DFT results

At the DFT (LDA) level, C15 CaAl₂ shows a volume of 20.1 Å³/atom. Experiment gives it a volume of 21.49 Å³/atom (diffraction).

At the PBE+D3(BJ) level, Al (Fm3̄m, #225) (under biaxial strain of +0.5% in the (110) plane) (remark: doubtful: the k-mesh, or the interpolation on it, may be too coarse) shows an energy relative to the unstrained cell of 0.247 meV/atom and a mean in-plane stress, positive in tension of 0.730 GPa.

According to HSE03, CaZnSe₂ (P3m1, #156) has a calculated band gap of 2.19 eV.

According to GW (G0W0 from PBE), InBN₂ (P4̄m2, #115) has a calculated band gap of 1.63 eV.

At the RPBE level, BeTe (F4̄3m, #216) (+3.6% biaxial strain parallel to (110), zero out-of-plane strain) shows a calculated band gap of 2.81 eV. In the lab, unstrained BeTe (F-43m) shows a band gap of 2.8 eV.

At the DFT-PBEsol level, AlBAs₂ (P4̄m2, #115) (6 GPa) shows a lattice constant a of 3.574 Å, a lattice constant c of 5.343 Å, a density of 4.567 g/cm³, a mean distance to the nearest neighbour of 2.174 Å, a shortest distance from As to its first shell of neighbours of 2.110 Å and a longest distance from As to its first shell of neighbours of 2.364 Å.

At the DFT-r2SCAN level, Ag₃VSe₄ (I4̄3m, #217) shows a volume of 21.2 Å³/atom.

According to DFT-PBEsol, soda niter (NaNO₃) has a bulk modulus of 29 GPa. When it is measured, the bulk modulus is 26.2 GPa.

At the DFT-PBEsol level, HfZrBSi (P4/mmm) (remark: without LO-TO splitting) shows a highest zone-center phonon of 451 cm-1.

At the PET-OMAD-S (machine-learned potential) level, TiSi (Fm3̄m, #225) shows a shear modulus (Hill average) of 29.54 GPa, a Young's modulus (Hill average) of 81.56 GPa, an elastic constant C11 of 280.6 GPa, an elastic constant C12 of 30.38 GPa, an elastic constant C44 of 4.05 GPa and a Poisson's ratio (Hill average) of 0.381. As measured, TiSi (Pnma) has a Young's modulus of 214.84 GPa.

According to PET-MAD-S 1.6 (machine-learned potential), BaAlGeH (P3m1, #156) (8 GPa) has a lowest optical phonon at the zone centre (negative if imaginary) of 137.2 cm⁻¹.

According to DFT-PBEsol, LaRuGa (P4/nmm) has a lowest optical phonon at the zone centre (negative if imaginary) of 76.52 cm⁻¹, a resistivity from phonons at 300 K (in the basal plane) of 52.08 μΩ cm, a resistivity from phonons at 300 K (along c) of 54.17 μΩ cm, an electron-phonon coupling constant λ of 0.308 and an electrons' mean free path at 300 K of 6.019 nm.